First-principles data

r²SCAN, from the Fermi surface gives PtRhSr4 [C2/c] an average plasma frequency of 2.27 eV. vdW-DF-cx predicts that alpha-GeSe [Pnma] has an average volume per atom of 22.4 Å³/atom. In experiments on it, the volume is 22.91 Å³/atom (diffraction). r²SCAN+U predicts that CoGeLi2O4 [Pc] has a maximum longitudinal piezoelectric stress coefficient of 0.93 C/m², a d_33,max of 9.7 pC/N, a largest shear component of the piezoelectric tensor d_ij of 12.6 pC/N, a d_h of 1.3 pC/N and a maximum effective transverse piezoelectric coefficient e31,f of 0.74 C/m². HSEsol gives CaCdSe2 [P4/nmm] a theoretical minimum direct energy gap of 2.27 eV, a theoretical band-gap energy (incl. SOC) of 1.83 eV, a mass density of 5.42 g/cm^3 and an energy above the convex hull of competing phases of 76 meV/atom. r²SCAN predicts that L12 Mn3Ge [Pm-3m] has a ΔH_f of -0.13 eV/atom. r²SCAN predicts that La5Sb8Th3 [R-3m] has a room-temperature resistivity of 23.0 micro-ohm cm. r²SCAN predicts that triclinic cupric tungstate has an average volume per atom of 11.1 Å³/atom. In experiments on it, the volume is 11.10 Å³/atom (diffraction). r²SCAN+rVV10 gives caesium nitrate (CsNO3) [Pmmn] a shear elastic modulus of 12 GPa and an elastic modulus of 32 GPa. r²SCAN gives CDyFe2Si [Cmcm] (remark: 4f moments left out) a maximum on-site magnetic moment of 1.83 μB, a magnetization of 0.00 T, an absolute DOS spin polarization at E_F of 0.00 % and an energy by which FM order is favored over the best competing order of -115 meV per magnetic atom. r²SCANh predicts that yttrium indate (YInO3) [P63cm] has a static dielectric constant ε_0 of 12.3. Experimentally, YInO3 (P63cm) has a static permittivity of 10 (hexagonal, 298 K, impedance analysis). HSE predicts that TeO3 [R-3c] has a theoretical minimum direct energy gap of 3.02 eV, a theoretical band-gap energy (incl. SOC) of 3.02 eV, a mass density of 6.32 g/cm^3 and an energy above the convex hull of competing phases of -15 meV/atom. Experiment gives TeO3 (R-3c) a band gap of 3.25 eV (VF3-type rhombohedral (phase I, beta-TeO3), powder) and a density of 5.07 g/cm³. r²SCAN+rVV10 predicts that K2P4SnZn3 [Cm] has a ΔH_f of -0.45 eV/atom. r²SCAN+U+rVV10 gives a (2-1-16)-oriented surface of zinc fluorotitanate (ZnTiF6) [R-3] an E_surf of 0.62 J/m2. r²SCAN gives a (1 0 3)-oriented surface of BGeNaO4 [I-4] (remark: may be polar) an E_surf of 1.43 J/m2. HSE06+D3 gives CsNaTe [P4/nmm] a net magnetic moment μ of 0.00 Bohr magnetons per atom. r²SCAN predicts that N2TeTh2 [I4/mmm] has a mass density of 9.26 g/cm^3, an energy above the convex hull of competing phases of -365 meV/atom and an E_coh of 6.81 eV/atom. When N2TeTh2 (I4/mmm) is measured, the density is 9.44 g/cm³ (U2N2Sb type, X-ray density, X-ray diffraction). r²SCAN predicts that AsSnTe3 [R3m] has a mass density of 6.18 g/cm^3, an energy above the convex hull of competing phases of 34 meV/atom, an E_coh of 2.66 eV/atom and a total density of states (TDOS) at E_F of 0.48 per eV per atom. r²SCAN gives HgLa3O2 [Immm] an average volume per atom of 23.3 Å³/atom. r²SCAN+rVV10 predicts that BaCaBr4 [P2/c] has a theoretical minimum direct energy gap of 5.12 eV. r²SCAN+rVV10, harmonic predicts that Bi3Sc4Se [P4/mmm] (element: Se) has a square root of the one-axis MSD of selenium atoms at 298 K calculated with the r²SCAN functional of 0.095 Å. r²SCAN+U predicts that the (01-12) surface of LiNbO3-type FeScO3 [R3c] has an E_surf of 1.32 J/m2. r²SCAN+rVV10 predicts that a (2 1 -1)-oriented surface of Ca2O5W [P21/c] has an E_surf of 0.69 J/m2. r²SCAN, with independent particles gives CdGaTb [P-62m] a film extinction coefficient at 248 nm of 2.28 and a real part of the film's complex refractive index at 248 nm of 1.51. Boltzmann equation in r²SCAN+U, with Mn's mass set to 72.6 predicts that Mn3Ni2O8 [C2/m] (temperature: 300, mass of: Mn, mass: 72.6) has a mean phonon Γ/ω at 300 K (r2SCAN+U BTE, atomic mass of one species altered) of 0.85 %, an interband tunnelling share of the lattice thermal conductivity at 300 K (Boltzmann equation, r²SCAN+U, modified mass for one element) of 0.96 %, a proportion of heat-carrying phonon scattering caused by 4-phonon interactions at 300 K (Peierls-Boltzmann equation, r2SCAN with a Hubbard U correction, one element assigned a different mass) of 2.9 % and a phonon mean free path at 50% cumulative lattice thermal conductivity at 300 K (BTE, r2SCAN+U, one element's mass changed) of 123.4 nm. r²SCAN predicts that S4Sc3 [Cmmm] has a shear elastic modulus of 55 GPa and an elastic modulus of 134 GPa. r²SCAN+rVV10, for the best-conducting or the mean polarisation predicts that Sc4TeS2 [R-3m] (remark: above a zero of ε1 at 0.39 eV that is too damped to count) has a first plasmon energy E_p (best-conducting or mean polarisation) of 17.78 eV. Boltzmann equation in the hybrid HSE06, with Cs's mass set to 39.1 predicts that CsPt2Se3 [R-3m] (temperature: 300, mass of: Cs, mass: 39.1) has a HSE06 Boltzmann-transport mean phonon thermal conductivity at 300 K with mass substitution on one element of 2.70 W/m·K, a phonon thermal conductivity κ_ph in the best heat-conducting direction at 300 K from HSE06 Boltzmann transport, with the mass of one atomic species altered of 3.81 W/m·K, a lowest directional κ_L at 300 K from the HSE06 phonon Boltzmann transport equation with one element's mass modified of 0.48 W/m·K, a ratio of maximum to minimum directional lattice thermal conductivity at 300 K from the Boltzmann transport equation with HSE06 and a modified atomic mass for one element of 7.95, a HSE06-BTE mean phonon thermal conductivity κ_ph at 300 K with no isotope disorder and the mass of one element substituted of 2.78 W/m·K and a HSE06-BTE average phonon linewidth normalized by frequency at 300 K with mass substitution on one element of 1.14 %. r²SCAN+U gives O4ScW [Cmmm] a r2SCAN+U BTE phonon MFP at 50% thermal conductivity accumulation at 300 K of 37.3 nm and a Γ_4ph/Γ_total of heat-carrying phonons at 300 K (r2SCAN+U, BTE) of 5.2 %. r²SCAN, with a whole hole predicts that barium hexafluorostannate (BaSnF6) [R-3] (element: F, hole: whole) has a F K-edge energy at the first inflection point (full core hole) of 686.0 eV, a position of the lowest-energy peak in the fluorine K-edge X-ray absorption spectrum calculated with a full 1s core hole of 686.4 eV, an absorption cross-section at the first F K-edge peak with a full core hole of 0.432 Mb and an energy of the strongest F K-edge peak (full core hole) of 690.0 eV. r²SCAN gives Cu5Sn2 [Cmcm] a ΔH_f of 0.04 eV/atom. HSE gives BaCuSe3Y [Cmcm] a κ_lat (a axis, 300 K, HSE06 BTE) of 2.67 W/m·K, a b-axis lattice thermal conductivity at 300 K (HSE06, phonon BTE) of 1.17 W/m·K, a component of the lattice thermal conductivity tensor along c at 300 K (DFT-HSE06, BTE) of 1.39 W/m·K, a thermal-conductivity-weighted median phonon mean free path at 300 K from HSE06 BTE calculations of 13.7 nm, a Tr(κ_L)/3 of the isotope-pure crystal at 300 K from the phonon Boltzmann equation with HSE06 of 1.76 W/m·K and a four-phonon scattering rate normalized to the total rate for heat-carrying phonons at 300 K (BTE at the HSE06 level) of 11.5 %. r²SCAN+rVV10 predicts that a (1 3 2)-oriented surface of Hg2MgTe3 [Imm2] has an E_surf of 0.32 J/m2.